* ZrMo$_{2}$ intermetallic in Fd$\bar{3}$m, using the ZrZn$_{2}$ cell parameters: r²SCAN resistivity at 300 K 10 μΩ cm
* AlCu intermetallic in P6$_{3}$/mmc: r²SCAN resistivity at 300 K 8 μΩ cm [measured: AlCu (body-centered orthorhombic): resistivity = 11.4 μΩ cm]
* CrB-type calcium monosilicide, at 6 GPa: GGA-PBEsol resistivity at 300 K 28 μΩ cm [measured: CaSi (CrB type, Cmcm) at ambient pressure: resistivity = 61.8 μΩ cm (300 K, four-point van der Pauw)]
* epsilon-zirconium dihydride: GGA-PBEsol resistivity at 300 K 13 μΩ cm
* Ti$_{3}$AlB (titanium aluminum boride) in Pm$\bar{3}$m, using the Ti$_{3}$AlC cell parameters: r²SCAN resistivity at 300 K 40 μΩ cm
* IrO2 in P42/mnm: GGA-PBEsol resistivity at 300 K 8 μΩ cm [measured: resistivity = 50 μΩ cm (300 K)]
* BaSi in Cmcm: GGA-PBEsol (remark: doubtful) resistivity at 300 K 63 μΩ cm
* fluorite-type cobalt disilicide in Fm$\bar{3}$m, at 5 GPa: r²SCAN resistivity at 300 K 8 μΩ cm [measured: CoSi2 (fluorite, Fm-3m) at ambient pressure: resistivity = 15 μΩ cm (298 K, approximate)]
* NbSiAs in P4/nmm: GGA-PBEsol (remark: doubtful: the k-mesh, or the interpolation on it, may be too coarse) resistivity at 300 K 39 μΩ cm [measured: resistivity = 410 μΩ cm (300 K)]
* TiSb$_{2}$ (titanium diantimonide) in I4/mcm, +1.5% (001) biaxial strain, out-of-plane dimension fixed: GGA-PBEsol (remark: doubtful) resistivity at 300 K 53 μΩ cm
* HfTiN$_{2}$ (hafnium titanium nitride) in R3m: r²SCAN resistivity at 300 K 29 μΩ cm
* Ti$_{3}$WAl$_{2}$C$_{2}$ (titanium tungsten aluminum carbide) in P3m1: GGA-PBEsol resistivity at 300 K 34 μΩ cm
* L10 AgPd: r²SCAN resistivity at 300 K 2 μΩ cm
* bcc molybdenum: r²SCAN resistivity at 300 K 5 μΩ cm [measured: resistivity = 5.02 μΩ cm (273 K, dc four-probe)]
* YAl$_{2}$ (yttrium dialuminide) in Fd$\bar{3}$m: r²SCAN (remark: doubtful) resistivity at 300 K 29 μΩ cm
* B2 cobalt aluminide in Pm$\bar{3}$m: GGA-PBEsol resistivity at 300 K 4 μΩ cm [measured: resistivity = 14 μΩ cm (295 K)]
* CaAl$_{2}$Ge$_{2}$ (calcium aluminum germanide) in P$\bar{3}$m1: GGA-PBEsol (remark: doubtful) resistivity at 300 K 54 μΩ cm
* rock-salt indium phosphide: r²SCAN resistivity at 300 K 51 μΩ cm
* B2 MgAg in Pm-3m, +1.5% biaxial strain in the (001) plane: GGA-PBEsol (remark: doubtful: the k-mesh, or the interpolation on it, may be too coarse) resistivity at 300 K 4 μΩ cm [measured: unstrained MgAg (Pm-3m): resistivity = 4.873 μΩ cm]
* rock-salt scandium antimonide in Fm$\bar{3}$m, (110) plane strained biaxially by -0.5%: GGA-PBEsol resistivity at 300 K 15 μΩ cm
* AlB2-type MgB2 in P6/mmm, -1.6% uniaxial strain along [0001]: r²SCAN resistivity at 300 K 6 μΩ cm [measured: unstrained MgB2 (P6/mmm): resistivity = 9.6 μΩ cm (polycrystal, 300 K)]
* AuIn2 in Fm-3m, +1% uniaxial strain along [001], other dimensions held: GGA-PBEsol resistivity at 300 K 8 μΩ cm [measured: unstrained AuIn2 (Fm-3m): resistivity = 8 μΩ cm (295 K, quoted from Jan et al.)]
* ZrN (zirconium nitride) in Fm$\bar{3}$m, using the TiN cell parameters: GGA-PBEsol resistivity at 300 K 5 μΩ cm [measured: unstrained ZrN (NaCl type, Fm-3m): resistivity = 13.6 μΩ cm (298 K)]
* IrCuAl$_{2}$ intermetallic in P4/mmm: GGA-PBEsol resistivity at 300 K 12 μΩ cm